formula & space group & experiment & theory & volume [Å³ per atom] \\
\hline
rhombohedral Ba1 Hf1 N2 & #160 & - & PET-OMat-S (machine-learned potential) & 20.2 \\
Ni & - & volume = 10.94 Å³/atom (293 K, diffraction) & DFT (PBE) & 10.9 \\
BiAs & C2/m & - & DFT (PBEsol) & 27.2 \\
wurtzite GaN & P63mc & volume = 11.52 Å³/atom (diffraction) & DFT (PBE) & 11.8 \\
rhombohedral ordered In$_{1.5}$Al$_{0.5}$O$_{3}$ & #146 & - & DFT (PBEsol) & 11.6 \\
L11 NiCu & - & - & DFT-LDA & 10.4 \\
orthorhombic ordered Mg$_{0.5}$Zn$_{0.5}$O & #65 & - & PBE+D3(BJ) & 12.5 \\
MnP-type NiSi & - & volume = 12.15 Å³/atom (diffraction) & PET-OMat-S (machine-learned potential) & 12.1 \\
rhombohedral ordered In$_{0.8}$Ga$_{0.2}$As$_{0.4}$Sb$_{0.6}$ & #160 & - & PET-OMat-S (machine-learned potential) & 32.7 \\
rhombohedral Ca1 O3 Ti1 & #148 & Ca1 O3 Ti1 (Pnma): volume = 11.17 Å³/atom (diffraction) & PBEsol+U & 12.2 \\
delta-AuSn & #194 & volume = 22.35 Å³/atom (diffraction) & DFT (PBE) & 23.9 \\
tetragonal C1 Zn2 & #136 & - & DFT (PBEsol) & 12.2 \\
LaY2H6F3 & R-3m & - & DFT (PBEsol) & 14.8 \\
SiAl2 & P-3m1 & - & MACE-MPA-0 (machine-learned potential) & 15.5 \\
monoclinic Ca1 Mg1 Mn3 O8 & #8 & - & DFT (PBEsol) & 10.7 \\
Pt2Si & I4/mmm & volume = 15.49 Å³/atom (diffraction) & DFT (PBEsol) & 15.3 \\